Simulation summary

Compound	Space group	System	Theory	Remark	V/N [Å³ per atom]	measured
D019 Ni3Sn	-	under uniaxial strain of -2% in the [0001] direction	GGA-PBEsol	-	12.3	unstrained Ni3Sn (P63/mmc): volume 12.89 Å³/atom (diffraction)
BaBiPO6	P312	-	GGA-PBEsol	-	14.5	-
Sr2CuZn2Sb3	P63/mmc	-	GGA-PBEsol	-	26.0	-
SeO2Cl2	Fdd2	-	BLYP+D3(BJ)	doubtful: it relaxed to a cell whose proportions differ from the given one's by over 8%	21.6	-
rutile NbO2	-	-	DFT-LDA	-	11.7	NbO2 (I41/a): volume 11.59 Å³/atom (diffraction)
ordered In0.6Al0.4Sb0.6P0.4	C2/m	-	GGA-PBEsol	-	22.7	-
BaAs2O4	R-3m	-	r²SCAN+D4	-	16.8	-
BeAg2HfS4	I-42m	-	r²SCAN	-	21.2	-
B82 Ni2In	-	-	r²SCAN	-	13.6	volume 13.56 Å³/atom (diffraction)
In3NP2	P3m1	(0001) plane strained biaxially by +1.6%	r²SCAN	-	22.7	-
Hg3PdGa2Al3	P-62m	-	optB88-vdW	-	20.3	-
Ag2CdSiSeTe3	P1	P1 ordering, 42% unlike pairs	PET-OMAD-S (machine-learned potential)	-	29.2	-
HfZr2N	Immm	(001) plane strained biaxially by -0.75%	r²SCAN	-	17.9	-
YZrTiNi9	R3m	-	GGA-PBEsol	-	12.8	-
ZrVTi2Si4	Pmmm	-	GGA-PBEsol	-	14.6	-
Sr5Ga5Pb	P-6m2	-	PET-MAD-S 1.6 (machine-learned potential)	-	27.9	-